Simulation summary

- MgCdS2 [R3m], temperature: 300: Boltzmann equation in PET-MAD, on a structure that the potential relaxed and DFT didn't free path beyond which half of the heat is carried at 300 K by the Boltzmann equation in a learned potential 32.9 nm, lattice thermal conductivity along a at 300 K by the Boltzmann equation in a learned potential 10.54 W/(m K), lattice thermal conductivity along b at 300 K by the Boltzmann equation in a learned potential 10.54 W/(m K), lattice thermal conductivity along c at 300 K by the Boltzmann equation in a learned potential 3.93 W/(m K)
- La2Ti4O11 [P63]: hybrid DFT (HSE06) calculated least direct gap 3.96 eV, calculated band gap with spin-orbit coupling 3.84 eV
- Sn5SeS4 [Ama2]: DFT (r2SCAN) volume 26.4 Å³/atom
- Ta3Be2AlC [Fd-3m]: DFT (r2SCAN) volume 13.2 Å³/atom
- CaMg2 [Fd-3m]: DFT-PBEsol bulk modulus 31 GPa; vs lab value: CaMg2 (P63/mmc): bulk modulus 31.5 GPa (single crystal, Hill average of measured single-crystal elastic constants)
- (11-20) Ni6Si2B surface [P-62m], spin-unpolarized: DFT-PBEsol surface energy 2.47 J/m2
- In4SCl3 [Pm-3m]: r2SCAN+rVV10 net magnetic moment 0.00 μB/atom
- AlSiCN [P3m1], temperature: 300: DFT (r2SCAN) lattice thermal conductivity along c at 300 K by the Boltzmann equation in r2SCAN 233.46 W/(m K)
- GaAl4P5 [Cmc21]: evGW0 from r2SCAN least direct gap by evGW0 2.96 eV
- KBaNb2O5F [P4/mmm]: DFT (r2SCAN) formation energy -2.96 eV/atom
- TlBiSe2 [P-3m1]: r2SCAN+rVV10 formation energy -0.48 eV/atom
- MgZnS2 [R3m]: ensemble Monte Carlo (on r2SCAN's valleys corrected by HSE06) mean velocity of electrons over their first 50 nm at 100 kV/cm 1.72 10⁷ cm/s, drift velocity of electrons at 100 kV/cm 1.89 10⁷ cm/s
- BiNbO4 [C2/c]: r2SCAN+rVV10 net magnetic moment 0.00 μB/atom
- Ir2SnSb [Pmc21]: DFT (r2SCAN) formation energy -0.27 eV/atom
- Ta2MoO8 [Cmm2]: DFT (r2SCAN) electronic permittivity by r2SCAN 6.15
- Mg6Rh3Sn [P4/mmm]: DFT-PBEsol density 5.48 g/cm³, energy above competing phases 49 meV/atom, states at Fermi level 0.29 per eV per atom